Computed values

compound & space group & system & theory & heat of formation [eV atom⁻¹] & experiment \\
\hline
FeAlTiO₅ & Cmc2₁, orthorhombic & - & r²SCAN+U & -2.80 & - \\
Mn₃Ni₉Ga₄ & Pm3̄m, cubic & - & r2SCAN & -0.34 & - \\
ZnCr₅Se₈ & F4̄3m, cubic & - & r2SCAN & -0.82 & - \\
La₂ZnMnO₆ & R3̄, rhombohedral & - & r2SCAN & -2.90 & - \\
Rb2Ba(CO3)2 & R-3m & - & r²SCAN+rVV10 & -2.16 & - \\
YSc₃S₆ & R3̄, rhombohedral & - & r²SCAN+rVV10 & -2.15 & - \\
In₄SbS₈ & Cm, monoclinic & - & r²SCAN+rVV10 & -0.54 & - \\
Sc4O4TeS2 & Amm2 & - & r2SCAN & -2.84 & - \\
K2NiF4-type Rb₂MgF₄ & - & - & r2SCAN & -3.37 & - \\
TiV6Mo3 & P21/m & - & r2SCAN & -0.07 & - \\
Ba₄Ge₂Te₅Se₃ & P1, triclinic & - & r²SCAN+rVV10 & -1.39 & - \\
Zn₃SbI₃ & Pm, monoclinic & - & r²SCAN+rVV10 & -0.43 & - \\
YRh₂Si & P6₃/mmc, hexagonal & - & r2SCAN & -1.08 & - \\
1T-PtTe₂ & - & no spin & r2SCAN & -0.43 & PtTe2 (P-3m1): formation enthalpy -81 kJ/mol, or -0.28 eV/atom (powder, 298.15 K, calorimetry) \\
Zr₃Tc₂Ga & P4/mmm, tetragonal & - & r2SCAN & -0.54 & - \\
Y₃NiSn₂ & Pnma, orthorhombic & - & r²SCAN+rVV10 & -0.79 & - \\
PbTi₂O₆ & P3̄1m, trigonal & - & B3LYP & -2.48 & - \\
RbCuO & I4/mmm & - & r²SCAN+rVV10 & -1.07 & - \\
Ti₅Sn₂ & C2/m, monoclinic & - & PBEsol & -0.33 & - \\
Zn₂NiTa₂O₈ & C2/c, monoclinic & - & r²SCAN+U & -2.45 & - \\
SmMgAl₄ & F4̄3m, cubic & - & r2SCAN & -0.25 & - \\
Mg₄Pt₂GaGe & P6̄m2, hexagonal & - & r2SCAN & -0.67 & - \\
Hf₂N₂S & Immm, orthorhombic & - & r²SCAN+rVV10 & -1.99 & - \\
La₂Cu₂O₅ & Pbam, orthorhombic & - & r²SCAN+U & -2.45 & - \\
Sb₂OSeS & C2/m, monoclinic & - & r²SCAN+rVV10 & -0.69 & - \\
La₃ZnCrS₇ & P6₃, hexagonal & - & r2SCAN & -1.93 & - \\
PrBi₃Se₆ & P2₁/m, monoclinic & - & r²SCAN+rVV10 & -0.86 & - \\
Y₂GeTe₄ & C2/m, monoclinic & - & r²SCAN+rVV10 & -1.15 & - \\
IrSi₂ & Fm3̄m, cubic & - & r2SCAN & -0.53 & - \\
Ta₅V & Cmmm, orthorhombic & - & r2SCAN & 0.01 & - \\
SrZn & Cmcm, orthorhombic & - & r2SCAN & -0.20 & - \\
tetragonal Ba₂CoSi₂O₇ & - & - & r²SCAN+U & -3.00 & - \\